r²SCAN gives Ti4CoCu in P4/mmm (+0.5% biaxial strain in the (110) plane) a net magnetization of 0.12 Bohr magnetons per atom.
Measurements on Ni (Fm-3m) find a saturation moment per atom of 0.616 μB. LDA predicts that Ni in Fm-3m has a net magnetization of 0.59 Bohr magnetons per atom.
HSE06 gives CrNiPd6 in No. 123 (remark: not the ground state; doubtful: the run may have ended in a false, metastable or unconverged electronic or spin state) a net magnetization of 0.75 Bohr magnetons per atom.
optB86b-vdW gives CoHfMnPt in No. 47 (biaxially strained by -0.5% in the (001) plane) a net magnetization of 0.94 Bohr magnetons per atom.
optPBE-vdW gives MnZn2WO6 in P1 (spins parallel) a net magnetization of 0.50 Bohr magnetons per atom.
HSE06 gives NiPd2 in No. 164 a net magnetization of 0.64 Bohr magnetons per atom.
r²SCAN predicts that FeV2 in No. 164 (at the lattice parameters of V2Ru) (remark: doubtful) has a net magnetization of 0.07 Bohr magnetons per atom.
r²SCAN gives MnP2PdZr4 in No. 6 a net magnetization of 0.29 Bohr magnetons per atom.
r²SCAN gives Co2RuNi2Al5 in P4mm (-3% uniaxial strain along [001]) a net magnetization of 0.08 Bohr magnetons per atom.
AM05 predicts that Mg2ZrMnN4 in P2/m has a net magnetization of 0.37 Bohr magnetons per atom.
PBEsol+U predicts that Li3O4Pu in No. 139 has a net magnetization of 0.38 Bohr magnetons per atom.
PBEsol predicts that Fe2Pt in No. 164 has a net magnetization of 2.03 Bohr magnetons per atom.
PBEsol+SOC predicts that FePSe4 in No. 12 has a net magnetization of 0.16 Bohr magnetons per atom.
PBEsol predicts that Co2Fe5Ni in No. 139 (biaxially strained by +2% in the (001) plane) has a net magnetization of 2.16 Bohr magnetons per atom.
Experimentally, Co2FeSi (full Heusler L21, Fm-3m) has a saturation moment per atom of 1.488 μB. BEEF-vdW gives Co2FeSi in No. 131 a net magnetization of 1.27 Bohr magnetons per atom.
vdW-DF predicts that MnCoZn2 in I4/mmm (at 3 GPa) has a net magnetization of 1.15 Bohr magnetons per atom.
HSE06+D3(BJ) gives C6H8Cl6Cu2N4 in No. 2 (biaxially strained by -0.8% in the (001) plane) (remark: not the ground state) a net magnetization of 0.08 Bohr magnetons per atom.
r²SCAN gives Al3Co6Hf2Mo in No. 123 (at the lattice parameters of Ti2MoCo6Al3) (remark: doubtful) a net magnetization of 0.42 Bohr magnetons per atom.
TASK predicts that Co3ReRu4 in No. 35 (at 1.5 gigapascals) has a net magnetization of 0.56 Bohr magnetons per atom.
PBEsol gives Mn3Ni5 in No. 65 (uniaxially strained by +2% along [010]) a net magnetization of 1.64 Bohr magnetons per atom.
In the lab, unstrained B2Mn (P6/mmm) shows a saturation moment per atom of 0.19 μB (per Mn atom, corrected for Mn3B4 impurity). PBEsol gives B2Mn in No. 191 (+2.4% [0001] uniaxial strain, lateral dimensions fixed) a net magnetization of 0.00 Bohr magnetons per atom.
PBEsol+SOC gives BaLaFeTaO6 in I-4 (-1.6% uniaxial strain along [100]) a net magnetization of 0.40 Bohr magnetons per atom.
Experiment gives unstrained CoPt (P4/mmm) a net moment of 1.2 μB/atom. PBEsol+SOC gives L10 CoPt in No. 123 (biaxially strained by +4.5% in the (001) plane) a net magnetization of 1.14 Bohr magnetons per atom.
r²SCAN gives CoCs2F6 in No. 225 a net magnetization of 0.56 Bohr magnetons per atom.
HSE06 gives Ba3FeO9Sn2 in No. 164 a net magnetization of 0.27 Bohr magnetons per atom.
TM predicts that Co3Ir in No. 71 has a net magnetization of 1.63 Bohr magnetons per atom.
r²SCAN+rVV10 predicts that MnO8Zr3 in No. 166 has a net magnetization of 0.25 Bohr magnetons per atom.
HISS predicts that Ag3Sc3Se8V in No. 166 has a net magnetization of 0.12 Bohr magnetons per atom.
vdW-DF-C09 gives Mn5Sc in No. 191 (at the lattice parameters of ScCo5) a net magnetization of 0.00 Bohr magnetons per atom.
r²SCAN predicts that Co3Fe4Pt in No. 12 has a net magnetization of 2.09 Bohr magnetons per atom.
PBEsol predicts that Mn3P4 in Immm has a net magnetization of 0.56 Bohr magnetons per atom.
PBEsol predicts that MgMn2Hg2Te5 in Imm2 has a net magnetization of 1.00 Bohr magnetons per atom.